DFT results

Q: What does DFT (PBEsol) give for Fe2Sr2OS2Br2 (space group I4/mmm, no. 139)?
A: The formation energy per atom is -1.23 eV per atom.

Q: What does optB88-vdW give for BaMnSn (space group P4/nmm) (remark: doubtful: it includes the strain energy of another functional's geometry)?
A: The formation energy per atom is -0.27 eV per atom.

Task: estimate the DFT (PBEsol) result for Mg2AgInS4 (space group Cm).
Answer: formation energy per atom -0.90 eV per atom

Q: What does PBEsol+D3(BJ) give for HgMgSe2 (space group P3m1, no. 156) (remark: doubtful: it includes the strain energy of another functional's geometry)?
A: The formation energy per atom is -0.63 eV per atom.

Task: estimate the r2SCAN meta-GGA result for RuPt2AgAl2 (space group P-4m2).
Answer: formation energy per atom -0.24 eV per atom

Q: What does r2SCAN meta-GGA give for Sn2Co2Ba (space group I4/mmm, no. 139)?
A: The formation energy per atom is -0.12 eV per atom.

Task: estimate the PET-OMat-S (machine-learned potential) result for MgPt7 (space group Fm-3m, no. 225).
Answer: formation energy per atom -0.33 eV per atom
Measurements on it find a formation enthalpy of -211.2 kJ/mol (powder, 298 K, solution calorimetry in liquid tin).

Q: What does DFT (PBEsol) give for TiSc2SrO6 (space group P-3m1, no. 164)?
A: The formation energy per atom is -3.13 eV per atom.

Q: What does PET-OMAD-S+D3(BJ) (machine-learned potential) give for InNa2KCl6 (space group R-3, no. 148)?
A: The formation energy per atom is -1.68 eV per atom.

Task: estimate the DFT-LDA result for Zn3La3Si2Ge (space group R32, no. 155).
Answer: formation energy per atom -0.67 eV per atom

Q: What does r2SCAN+D3(BJ)-ATM give for Hf2BiNaO6 (space group Imm2, no. 44)?
A: The formation energy per atom is -2.88 eV per atom.

Q: What does r2SCAN meta-GGA give for InPdRuCd (space group F-43m, no. 216)?
A: The formation energy per atom is -0.16 eV per atom.